DFT results

HSE06 run on hexagonal La₂Pd₂GeAs (No. 187) finished: lowest optical phonon at the zone centre (negative if imaginary) = 43.10 cm⁻¹
r2SCAN run on tetragonal francium cadmium hydride (Fr₂CdH₄) (No. 139), strained +1.8% in shear between [001] and [110] finished: energy relative to the unstrained cell = 0.114 meV/atom, shear stress = 0.106 GPa
PBEsol+U run on ScZnAlO4 (R3m), -3.6% uniaxial strain along [0001], other dimensions held finished: calculated band gap = 3.65 eV
PBEsol run on tetragonal yttrium cobalt iridium germanide (YCoIrGe₂) (No. 119) finished: lowest optical phonon at the zone centre (negative if imaginary) = 116.9 cm⁻¹
GW (G₀W₀@HSE06) run on orthorhombic yttrium scandium indium nitride (YScIn₂N₄) (No. 25) finished: calculated band gap = 2.53 eV
LDA run on monoclinic ordered Sn₀.₇₅Ge₀.₂₅S (No. 6) finished: lowest optical phonon at the zone centre (negative if imaginary) = 46.11 cm⁻¹
SevenNet-0 (machine-learned potential) run on monoclinic CdAlSiN₃ (No. 4), biaxially strained by -3% in the (100) plane finished: lowest optical phonon at the zone centre (negative if imaginary) = 109.4 cm⁻¹
HSE06 run on orthorhombic barium sulfide (BaS₃) (No. 41), uniaxial [010] strain of +2.4%, laterally clamped finished: calculated band gap = 2.22 eV; vs experiment: BaS3 (P-421m): band gap 2.51 eV (nanostructure, diffuse reflectance)
r2SCAN run on tetragonal intermetallic NbRhNi (No. 107) finished: volume = 14.1 Å³/atom
r2SCAN run on cubic intermetallic NbVW₂ (No. 216) finished: volume = 15.7 Å³/atom
r2SCAN run on monoclinic intermetallic Sr₂IrZn (No. 8) finished: calculated band gap = 0.00 eV
AM05 run on Sr3ZnO4 (Cmmm) finished: volume = 15.4 Å³/atom
PBEsol run on monoclinic InGa₃P₂Sb₂ (No. 5) finished: mean electron effective mass = 0.04 m_e
HSE06 run on trigonal InAl₅AsSb₅ (No. 156), +3% biaxial strain in (112̄0), no Poisson relaxation finished: lowest optical phonon at the zone centre (negative if imaginary) = 33.40 cm⁻¹
HSE06 run on tetragonal intermetallic MoGa₂Al (No. 139) finished: calculated band gap = 0.00 eV
r2SCAN run on orthorhombic Cu₂CdPbS₂Se₂ (No. 42) finished: lowest optical phonon at the zone centre (negative if imaginary) = 53.52 cm⁻¹
r2SCAN+rVV10 run on orthorhombic lutetium tungsten nitride (LuWN₃) (No. 40) (remark: doubtful: it includes the strain energy of another functional's geometry) finished: formation energy = -1.20 eV/atom
PBEsol run on rhombohedral potassium cerium iron oxide (KCe₂FeO₆) (No. 148) finished: lowest optical phonon at the zone centre (negative if imaginary) = 74.20 cm⁻¹
PBEsol run on tetragonal intermetallic Pd₂AgZn (No. 123), keeping the Au₂AgZn lattice finished: calculated band gap = 0.00 eV
r2SCAN+D3(BJ) run on 3R-TaSe2 (R3m) finished: lattice constant a = 3.447 Å, lattice constant c = 19.30 Å, density = 8.498 g/cm³, mean distance to the nearest neighbour = 2.591 Å, shortest distance from Se to its first shell of neighbours = 2.590 Å, longest distance from Se to its first shell of neighbours = 2.593 Å; vs experiment: a = 3.437 Å (3R), density 8.6 g/cm³ (3R)
PBEsol run on orthorhombic intermetallic PtAu (No. 51) (remark: without LO-TO splitting) finished: highest zone-center phonon frequency = 174 cm-1
PET-OMat-S+D3(BJ) (machine-learned potential) run on triclinic In₄Bi₃SbS₄ (No. 1) finished: bulk modulus = 19 GPa
optB86b-vdW run on IrAg7 (Fm-3m), +3% biaxial strain in the (001) plane finished: volume = 16.8 Å³/atom
PBEsol run on rhombohedral zinc gallium aluminum oxide (Zn₂Ga₃AlO₈) (No. 166) finished: hole mass (harmonic mean over directions) = 1.876 m_e, shear modulus (Hill average) = 86.82 GPa, Young's modulus (Hill average) = 226.1 GPa, elastic constant C11 = 329.0 GPa, elastic constant C12 = 137.2 GPa